Ruddlesden-Popper barium orthoplumbate
functional: r2SCAN
splitting of the top two valence bands: 0.00 eV

Rb2USnS4 (space group P2/m, no. 10)
functional: HSE06
calculated smallest direct band-gap energy E_g,dir: 2.06 eV

K4InCl5 (space group C2/m, no. 12)
functional: r2SCAN+rVV10
occupied Cl 3p band center relative to the valence band maximum: -2.18 eV

RbLi2InCl6 (space group R-3, no. 148)
functional: r2SCAN+rVV10 shifted to the HSE06 gap
direct absorption onset at α = 1 μm⁻¹: 5.48 eV
calculated excess of the optical onset over the energy gap: 0.06 eV
direct absorption onset at α = 10 μm⁻¹: 5.71 eV
direct contribution to the absorption coefficient at 589 nm: 0.00 per μm
theoretical maximum power conversion efficiency of a 0.5 μm thick solar cell from direct absorption: 0.0 %

tungsten pentoxide (space group Cmmm, no. 65)
functional: r2SCAN+U
remark: One compound that might be among its lowest competing phases, W8O21 (from the Materials Project, space group Pbam, with 116 atoms in its primitive cell), went uncalculated, so the energy above the hull may be too low
energy above the hull (EAH): 59 meV atom⁻¹

Ba2Mn2PO3F7 (space group P21/c)
functional: r2SCAN+U
average Bader charge of Ba: 1.74 e
average Bader charge of Mn: 1.62 e
average Bader charge of P: 3.88 e
average Bader charge of O: -1.57 e
average Bader charge of F: -0.84 e

CaY3As4 (space group P2/c, no. 13)
functional: r2SCAN+rVV10
first-neighbor distance r(Y–As): 2.87 Å
first-neighbor distance r(Ca–As): 2.95 Å

Ba2Nb3WO12 (space group R-3m, no. 166)
functional: r2SCAN+U shifted to the HSE06 gap
calculated excess of the optical onset over the energy gap: 0.33 eV
direct absorption onset at α = 10 μm⁻¹: 3.85 eV
direct contribution to the absorption coefficient at 589 nm: 0.96 per μm
theoretical maximum power conversion efficiency of a 0.5 μm thick solar cell from direct absorption: 15.6 %

NbVWMo (space group F-43m, no. 216)
functional: r2SCAN
average Bader charge of Nb: 0.46 e
average Bader charge of V: 0.64 e
average Bader charge of W: -0.72 e
average Bader charge of Mo: -0.37 e

Pt2Cu3Ga8 (space group Cmmm, no. 65)
functional: r2SCAN
V/N: 16 Å3/atom

Cs2PmUSe4 (space group P2/m, no. 10)
functional: r2SCAN+rVV10
U site magnetic moment without 4f moments: 2.66 Bohr magnetons

Ta4C2AsP (space group P-6m2, no. 187)
functional: r2SCAN
EFG tensor eigenvalue V_zz for C: 0.22 ×10²¹ V/m²
η_Q(C): 0.00
EFG tensor eigenvalue V_zz for As: -1.68 ×10²¹ V/m²
η_Q(As): 0.00
absolute value of the nuclear quadrupole coupling constant of arsenic: 12.6 MHz
highest nuclear quadrupole resonance frequency of arsenic: 6.30 MHz

BaBi2B4O10 (space group P2_1/c, no. 14)
functional: r2SCAN
energy above the hull (EAH): 0.0 meV atom⁻¹
E_coh: 5.91 eV atom⁻¹
volumetric mass density: 6.37 g/cm^3
ΔH_f (incl. SOC): -2.334 eV atom⁻¹

Sc2HfZrAs4 (space group P2/m)
functional: r2SCAN
C11: 195 GPa
C12: 55.4 GPa
C13: 76.9 GPa
C22: 196 GPa
C23: 77.3 GPa
C33: 173 GPa

copper oxychloride (space group C2/m, no. 12)
functional: r2SCAN
total magnetic moment per atom: 0.0 μB/atom

La2Pt3CuSb4 (space group P-4m2)
functional: r2SCAN
unscreened Drude plasma frequency ħω_p: 3.43 eV
minimum unscreened ħω_p over polarizations: 2.53 eV
energy of the lowest plasmon mode: 14.46 eV
solar absorptance of an opaque sample: 45 %
visible transmittance T_vis at a film thickness of 10 nm: 23 %
width of the photon-energy range with hyperbolic dispersion: 0.00 eV